Simulation summary

compound  space group  case  functional  remark  result  expt.
C1 Li1  Immm, orthorhombic  (001) biaxial strain, ε∥ = +4.5%, ε⊥ = 0  MACE-MPA-0 (machine-learned potential)  -  lowest optical phonon at the zone centre (negative if imaginary) 228.9 cm⁻¹  -
zinc-blende hafnium carbide  F-43m, cubic  -  DFT (LDA)  -  formation energy -0.27 eV/atom  HfC (B1, Fm-3m): formation enthalpy -230.3 kJ/mol (298 K)
Ca1 Hf2 O6 Pb1  I-42m, tetragonal  -  DFT (PBE)  doubtful  mean electron effective mass 0.45 m_e  -
rutile manganese(II) fluoride  -  -  DFT (PBE)  -  transverse speed of sound in a polycrystal 2.666 km/s; elastic Debye temperature 375.4 K  transverse speed of sound 2.802 km/s (rutile, 298 K, isotropic Hill average from single-crystal elastic constants, ultrasonic pulse), Debye temperature 393 K (from elastic constants)